DFT results

| Formula | Space group | Case | Functional | Remark | Result | expt. |
|---|---|---|---|---|---|---|
| GaAl2N3 | P3m1 | - | MACE-MPA-0 (machine-learned potential) | - | average volume per atom 11.0 Å³/atom | - |
| HgMgC4N4S4 | I-4 | - | r²SCAN | - | D_calc 2.663 g/cm³; avg. NN distance r_NN 1.465 Å; unit-cell edge length a 11.35 Å; average Mg-site bond length (4 nearest neighbors) 2.029 Å | - |
| TiPt2S3Se3 | Cm | -2.25% (001) biaxial strain | PET-OMAD-S+D3(BJ) (machine-learned potential) | - | average volume per atom 17.9 Å³/atom | - |
| In3AlP2Sb2 | Pm | - | HSE06 | - | computed energy gap 0.60 eV | - |
| Al4AsSb3 | Pmm2 | - | LDA | doubtful | direction-averaged hole mass m_h (harmonic mean) 0.201 m_e | - |
| inverse Heusler Fe2NiSi | - | - | GGA-PBEsol | - | average volume per atom 10.8 Å³/atom | - |
| hexagonal diamond silicon | - | -2% (11-20) biaxial strain | HSE06 | - | computed energy gap 0.45 eV | unstrained Si (4-layer polytype, P63/mmc): band gap = 1.2 eV (optical transmission) |
| Cs4Cu4Te3Se | Cm | - | MACE-MPA-0 (machine-learned potential) | - | enthalpy of formation -0.64 eV atom⁻¹ | - |
| MgInSc2Ni | Cmcm | - | TM | - | mean density of states in a window of roughly ±0.4 eV centred on E_F 0.608 states/eV per atom | - |
| Ta2NiIrPt2Zn2 | C222 | -1.6% (001) biaxial strain | CHGNet 0.3.0 (machine-learned potential) | - | average volume per atom 15.0 Å³/atom | - |
| CsLiGeF6 | P312 | +3% biaxial strain in the (0001) plane, other dimensions held | GGA-PBEsol | - | lowest optical phonon frequency at Γ (imaginary shown as negative) 44.04 cm⁻¹ | - |
| TiGe | P213 | - | r²SCAN | - | mean density of states in a window of roughly ±0.2 eV centred on E_F 0.894 states/eV per atom | - |
| MgHg3Ir2Cu6 | R3m | - | PET-MAD-S 1.6 (machine-learned potential) | - | average volume per atom 14.9 Å³/atom | - |
| 2H-vanadium disulfide | P6_3/mmc | - | r2SCAN+D3(BJ) | - | net magnetization 0.32 μB per atom | - |
| MgGa5 | P-62m | - | HSE06 | doubtful | mean density of states in a window of roughly ±0.2 eV centred on E_F 0.369 states/eV per atom | - |
| NaSr2LaTe4 | P2/m | - | PBEsol+D3 | - | effective mass of electrons 0.35 m_e | - |